First-principles data

crystal; symmetry; case; lab value; functional; remark; result
beta-PbO2; #136; +2.4% equibiaxial strain in (100), other strain components zero; -; vdW-DF3-opt1; -; lowest ω_opt(Γ) (< 0 if imaginary) 58.13 cm⁻¹
CrB-type NbB; #63; +3% (010) biaxial strain; unstrained NbB (Cmcm): volume 11.39 Å³/atom (diffraction); PET-OMat-S (machine-learned potential); -; atomic volume 12.1 Å³ per atom
monoclinic Ba1 In1 Zn1; #12; -; -; HSE06 hybrid DFT; -; near-Fermi-level density of states (DOS, window half-width ≈ 0.2 eV) 0.578 states/eV per atom
ScPtCo4; F-43m; -; -; SevenNet-l3i5 (machine-learned potential); -; compression modulus 169 GPa
Ti6PtPd; Pm-3; -; -; EAM (force field); -; lowest ω_opt(Γ) (< 0 if imaginary) 76.14 cm⁻¹
TiAu2; P4/nmm; -; -; r2SCAN meta-GGA; -; E_f -0.33 eV/atom
SnGe; Imm2; -; -; LC-ωPBE; -; atomic volume 26.8 Å³ per atom
monoclinic H1 S1 Se1 Y1; #11; -; -; mTASK; doubtful; hole conductivity effective mass (directional harmonic mean) 0.566 m0
InGa2Sb3; Imm2; -; -; mBJ; -; theoretical lowest direct bandgap 0.520 eV
orthorhombic Ni1 Pd1 V4; #65; +3% (001) biaxial strain; -; HSE06 hybrid DFT; -; lowest ω_opt(Γ) (< 0 if imaginary) 59.06 cm⁻¹
InGaSe2; P21/m; -; -; GGA-PBEsol; doubtful: it relaxed to a cell whose proportions differ from the given one's by over 8%; E_f -0.40 eV/atom
zinc-blende ZnS; #216; -2% axial strain in the [001] direction; unstrained ZnS (cubic, F-43m): band gap 3.67 eV (298 K); HISS; -; theoretical band gap 3.88 eV
monoclinic Lu2 O5 Zr1; #15; -; -; AK13; -; effective mass of electrons 2.13 m0
orthorhombic Cr5 Pb1; #65; in the V5Pb lattice; -; PBEsol+DMFT; -; "maximum long-time d-shell magnetic moment in the paramagnetic phase 1.770 Bohr magnetons; max. instantaneous d moment 2.698 Bohr magnetons; quasiparticle mass enhancement 2.438"
cubic ReO3; Pm-3m; -; band gap 0 eV (a metal, no gap); LDA (VWN); -; theoretical band gap 0.00 eV
tetragonal Ag2 Hg1 S4 Sn1; #121; -; -; r2SCAN meta-GGA; -; atomic volume 24.7 Å³ per atom
rhombohedral N2 Si1 Zn1; #166; -0.5% axial strain in the [11-20] direction; -; GGA-PBEsol; -; theoretical lowest direct bandgap 2.818 eV
LaSeO3Cl; P21/m; -; -; GGA-PBEsol; -; "hole conductivity effective mass (directional harmonic mean) 3.807 m0; Hill-averaged shear modulus G_H 12.56 GPa; aggregate Young's modulus Y (VRH) 33.94 GPa; VRH Poisson's ratio 0.351; polycrystalline longitudinal sound velocity 3.889 km s⁻¹"
trigonal Ca1 F6 Fe1 In1; #149; -; -; GGA-PBEsol; -; E_f -2.59 eV/atom
tetragonal Ga1 Li1 S2; #122; -; -; PET-MAD-S 1.6 (machine-learned potential); -; lowest ω_opt(Γ) (< 0 if imaginary) 120.2 cm⁻¹
rhombohedral At1 Ca2 P1; #166; -; -; r2SCAN meta-GGA; -; maximum phonon frequency at Γ (simulation cell) 271.3 cm⁻¹
wurtzite BP; #186; +2.25% (11-20) biaxial strain; -; HSE06 hybrid DFT; -; strain along the (11-20) plane normal -0.384 %
MgAl2O4 spinel; Fd-3m; +0.8% uniaxial strain along [110]; unstrained MgAl2O4 (Fd-3m): volume 9.45 Å³/atom (diffraction); r2SCAN meta-GGA; -; atomic volume 9.4 Å³ per atom
Zn5NiV4O16; C2/m; -; -; r2SCAN meta-GGA; -; E_f -2.12 eV/atom